{"compound": "AsC₂SnTa₄ (112̄0) surface", "space_group": "#187", "system": "6.5 Å thin film", "method": "HISS", "remark": "doubtful: it includes the strain energy of another functional's geometry", "surface energy per unit area [J/m²]": 2.38}
{"compound": "germanium oxide", "space_group": "#12", "method": "DFT-LDA", "computed direct band gap [eV]": 2.507, "expt.": "GeO2 (rutile, P42/mnm): band gap = 4.68 eV (10 K, optical absorption)"}
{"compound": "AgTa₈ (110) surface", "space_group": "#139", "system": "13.6 Å thin film", "method": "MS-PBEl", "remark": "doubtful: it includes the strain energy of another functional's geometry", "surface energy per unit area [J/m²]": 2.85}
{"compound": "BeCl₄Cu₂", "space_group": "#121", "system": "neutral Be vacancy, 35-atom supercell, referenced to the pure elements", "method": "r2SCAN+D3(BJ)-ATM", "defect formation energy [eV]": 3.01}